{"compound": "K2Na4Hg2O5", "space_group": "I4/mmm", "method": "DFT-r2SCAN", "total magnetic moment per atom [μ_B/atom]": 0.00}
{"compound": "Al1 As1 Cd1 Se1", "space_group": "No. 160", "method": "DD-RSH-CAM with spin-orbit coupling", "calculated difference between the lowest direct and fundamental band gaps (E_dir − Eg) in DD-RSH-CAM [eV]": 0.00}
{"compound": "As1 Ge2 K1 Pt1", "space_group": "No. 107", "method": "r2SCAN+rVV10", "mass per unit volume [g/cm³]": 7.30, "cohesive energy [eV per atom]": 4.03, "density of states at the Fermi level [per eV per atom]": 0.38}
{"compound": "(0001) Ca2 Si12 Th5 surface", "space_group": "No. 191", "method": "r2SCAN+rVV10", "surface energy [J/m^2]": 0.42}
{"compound": "(0001) Al1 H1 K1 Sb1 surface", "space_group": "No. 156", "method": "r2SCAN+rVV10", "remark": "may be polar", "surface energy [J/m^2]": 0.48}
{"compound": "Au2 Ba1 Cs1", "space_group": "No. 59", "method": "DFT-PBE", "total magnetic moment per atom [μ_B/atom]": 0.00}
{"compound": "YNi2Ge2", "space_group": "I4/mmm", "method": "DFT-r2SCAN", "enthalpy of formation [eV per atom]": -0.72}
{"compound": "H/Si2Ge1/CN under 1% tensile strain at a hole density of 2.45×10¹³ cm⁻²", "method": "Quantum ESPRESSO (PBE, charged gate)", "Stark shift of the band gap [meV]": -105}
{"compound": "Cs3 F4 H2 I1", "space_group": "No. 38", "method": "DFT-r2SCAN", "high-frequency dielectric constant ε∞ (r2SCAN)": 2.50}
{"compound": "(10-11) Ca1 P4 Ru6 surface", "space_group": "No. 187", "method": "RPBE", "activation barrier Ea for N2(ads) dissociation calculated with the RPBE functional [eV]": 1.15, "RPBE energy barrier for dissociative chemisorption of N2(g) [eV]": 0.49, "RPBE dissociative adsorption energy of N2 (adjacent fragments) [eV]": -0.58, "N2 dissociation TS energy (RPBE) [eV]": 0.49, "RPBE E_ads(N2, molecular) [eV]": -0.66}
{"compound": "orthorhombic disilver sulfate", "method": "DFT-HSE06", "calculated minimum direct band gap [eV]": 3.30}
{"compound": "La1 N2 Th1 Tl1", "space_group": "No. 107", "method": "DFT-r2SCAN", "mass per unit volume [g/cm³]": 8.55, "energy above the convex hull of competing phases [meV per atom]": 88, "cohesive energy [eV per atom]": 5.60, "density of states at the Fermi level [per eV per atom]": 0.08}
{"compound": "Pb2Cd(PO4)2", "space_group": "C2/c", "method": "r2SCAN+rVV10", "enthalpy of formation [eV per atom]": -2.09}
{"compound": "CaC2-type lanthanum carbide", "method": "r2SCAN+rVV10", "total magnetic moment per atom [μ_B/atom]": 0.00}
{"compound": "Al1 Pd2 Zr1", "space_group": "No. 166", "system": "nonmagnetic calculation", "method": "DFT-r2SCAN", "mass per unit volume [g/cm³]": 8.12, "cohesive energy [eV per atom]": 5.20, "density of states at the Fermi level [per eV per atom]": 0.496}
{"compound": "sodium-doped SnS with a dopant concentration of 10^19.6 cm⁻³, annealed at 350 °C after growth at 500 °C, an anion share of 1 and a hydrogen partial pressure of 10^−4 bar", "method": "VASP (PBEsol with hybrid band edges)", "remark": "hydrogen from H2 or its compound with the anion, whichever gives it the lower chemical potential; in holes, at the solubility limit", "log10 doping limit (cm⁻³)": 20.23}
{"compound": "perovskite LaErO3", "method": "DFT-r2SCAN", "remark": "4f moments left out", "total magnetic moment per atom [μ_B/atom]": 0.00}
{"compound": "(110) K1 Pt4 Rb1 surface", "space_group": "No. 216", "method": "r2SCAN+rVV10", "vacuum work function [eV]": 3.44}
{"compound": "B6 Nb3 Ni20", "space_group": "No. 225", "method": "DFT-r2SCAN", "average volume per atom [Å^3/atom]": 10.0}
{"compound": "Ca4 N4 Si1", "space_group": "No. 14", "measured": "volume 15.05 Å³/atom (293 K, diffraction)", "method": "DFT-r2SCAN", "average volume per atom [Å^3/atom]": 14.8}
{"compound": "potassium sulfhydrate", "space_group": "No. 87", "method": "r2SCAN+rVV10", "average volume per atom [Å^3/atom]": 19.8}
{"compound": "GaSb, doped with 10^20.62 cm⁻³ Zn and 10^20 cm⁻³ Te, grown at 700 °C with anion share 0.9", "method": "Our DFT code (r2SCAN)", "log10 of the compensating charge density in e/cm³": 19.03, "solid solubility as log10(atoms/cm³)": 20.88, "supersaturation of the dopant [eV]": -0.0435}
{"compound": "4H-SiC:Al,Ge ([Al] = 10^20.5 cm⁻³, [Ge] = 10^19.8 cm⁻³, growth temperature 2200 °C, anion share 1)", "method": "HSE06 with charged-cell correction", "acceptor energy level [eV]": 0.213}
{"compound": "(331) Ba2 Ir1 surface", "space_group": "No. 225", "method": "DFT-PBE", "surface energy [J/m^2]": 0.39}
{"compound": "Al8 As9 Zn1", "space_group": "No. 119", "method": "DFT-r2SCAN", "total magnetic moment per atom [μ_B/atom]": 0.00}
{"compound": "rock-salt HgTe", "space_group": "Fm-3m", "system": "(100) surface", "method": "DFT-PBE", "surface energy [J/m^2]": 0.15}
{"compound": "molybdenum monophosphide", "space_group": "No. 187", "measured": "density 7.34 g/cm³ (hexagonal, 298 K)", "method": "DFT-PBE", "mass per unit volume [g/cm³]": 7.25, "energy above the convex hull of competing phases [meV per atom]": -116, "cohesive energy [eV per atom]": 5.58, "density of states at the Fermi level [per eV per atom]": 0.40}
{"compound": "Cu7 Ir1", "space_group": "No. 225", "method": "DFT-r2SCAN", "enthalpy of formation [eV per atom]": 0.03}
{"compound": "Ac1 Al3 Ni2", "space_group": "No. 63", "method": "DFT-PBE", "average volume per atom [Å^3/atom]": 17.9}
{"compound": "Al2 As1 S2 Tl1", "space_group": "No. 115", "method": "DFT-HSE06", "calculated energy gap [eV]": 1.84}
{"compound": "(0001) Al3 C4 Sc1 Si1 surface", "space_group": "No. 156", "method": "DFT-r2SCAN", "remark": "may be polar", "surface energy [J/m^2]": 1.43}
{"compound": "α-tungsten monoboride", "measured": "formation enthalpy -71.1 kJ/mol (tetragonal, 298 K)", "method": "DFT-r2SCAN", "enthalpy of formation [eV per atom]": -0.38}